GGA-PBEsol gives a neutral Sb_Al center (site 4 of 5) in InAl5P5Sb [Cm] (pure-element reservoirs, 36-atom supercell) a formation energy of 2.13 eV.
GGA-PBEsol gives a Ni_Mn center in TiMnRuSn [F-43m] (sublattice concentration 1/8) a density of states within about 0.4 eV of the Fermi level of 0.741 states/eV per atom, a spin polarisation near the Fermi level of -42.17 %, a net spin moment of the cell of 4.974 μB and a largest spin moment on one atom of 2.499 μB.
HSE gives a (110) slab of Rb2Cd2SSe2 [C2/m] (d_slab = 12.2 Å) an ionization potential of 4.51 eV.
GGA-PBEsol predicts that Cs2CdPbO4 [P2/m] has a formation energy of -1.15 eV/atom.
In experiments on undoped AgGaO2 (α, delafossite, R-3m), the band gap is 2.38 eV. DD-RSH-CAM gives W substituting for Ga in alpha-AgGaO2 [R-3m] (1 in 7) (remark: doubtful: the moment doesn't fit the electron count, so bands are partly filled on this k-mesh) a calculated widest gap near the Fermi level of 2.074 eV, a calculated gap between filled and empty levels of 0.000 eV, a net spin moment of the cell of 2.75 μB and a largest spin moment on one atom of 2.048 μB.
r2SCAN+D3(BJ) predicts that a Cl_S center (site 4 of 4) in TaW3S8 [Imm2] (sublattice concentration 1/16) has a substitution energy of -0.26 eV.
r²SCAN predicts that a (10-10) slab of ZrCrGe [P-62m] (d_slab = 5.8 Å) (remark: doubtful: it includes the strain energy of another functional's geometry) has a surface energy of 2.22 J/m2.
HISS predicts that a neutral Na vacancy in Cs2NaMnH6 [P-3m1] (60-atom cell) has a net spin moment of the cell of 13 μB and a largest spin moment on one atom of 2.388 μB.
r²SCAN gives an Au_Ni center (site 3 of 4) in Fe2PdNi9 [P4/mmm] (sublattice concentration 1/36) a density of states within about 0.4 eV of the Fermi level of 0.788 states/eV per atom, a spin polarisation near the Fermi level of -63.73 %, a net spin moment of the cell of 51.05 μB and a largest spin moment on one atom of 3.195 μB.
GGA-PBEsol gives ZrTiGe4 [F222] a calculated band gap of 0.00 eV.
GGA-PBEsol predicts that a Li_Mo center in alpha-molybdenum diboride (sublattice concentration 1/18) has a substitution energy of -0.88 eV.
r²SCAN gives Al2PAs [I-42d] a calculated band gap of 1.83 eV.
Measurements on bulk Mo2GaC (MAX phase, P63/mmc) find a band gap of 0 eV (a metal, no gap). GGA-PBEsol gives a (11-20) slab of Mo2GaC [R3m] (d_slab = 7.5 Å) a calculated band gap of 0.00 eV.
HISS+SOC predicts that a (100) slab of Li2BaGeO4 [I-42m] (d_slab = 8.1 Å) (remark: doubtful: it includes the strain energy of another functional's geometry) has a surface energy of 0.88 J/m2.
LDA gives a Cd_In center (site 1 of 2) in ZnIn2GeO6 [R3] (sublattice concentration 1/8) a net spin moment of the cell of 0.998 μB and a largest spin moment on one atom of 0.099 μB.
GGA-PBEsol gives a (100) slab of TaNb2W2Mo [Cmmm] (d_slab = 9.6 Å) a calculated band gap of 0.00 eV.
r²SCAN predicts that a (11-20) slab of Ti2V2CN3 [R-3m] (d_slab = 4.4 Å) has a mean distance to the nearest neighbour of 1.975 Å, a distance between the film's outermost nuclei of 3.147 Å and a shortest distance between two atoms of 1.929 Å.
r2SCAN+D3(BJ)-ATM+SOC predicts that a neutral V_Se center (6-fold site) in Sb2Se [P-3m1] (in the selenium-rich limit, using a cell of 36 atoms) (remark: doubtful: it includes the strain energy of another functional's geometry) has a formation energy of 1.87 eV.
HSE gives Ag substituting for Au (5-fold site) in Sr2Au3Zn4Al [C222] (1 in 9) (remark: doubtful: the cells may differ in a second way, such as a distortion that only some of them made, so their differences needn't come from the stated change) a substitution energy of 0.80 eV.
GGA-PBEsol gives Cd4Hg3ZnS8 [Pm] a shear modulus (Hill average) of 18.31 GPa, a Young's modulus (Hill average) of 50.05 GPa and a Poisson's ratio (Hill average) of 0.367.
GW (G0W0@r2SCAN) gives a (11-20) slab of LiSrP [P63/mmc] (d_slab = 4.3 Å) a calculated band gap of 1.63 eV.
In the lab, bulk Sr3SiO (Pnma) shows a band gap of 0.84 eV (powder, diffuse reflectance). r2SCAN+rVV10 predicts that a (100) slab of orthorhombic antiperovskite Sr3SiO (d_slab = 7.1 Å) has a calculated band gap of 0.25 eV.
HSEsol gives Pt5CdSi [P4/mmm] a volume of 15.4 Å³/atom.
r²SCAN predicts that a film with its surfaces parallel to the (010) planes of MgCdS2 (≈13-Å-thick layer) has an electron affinity of 3.75 eV.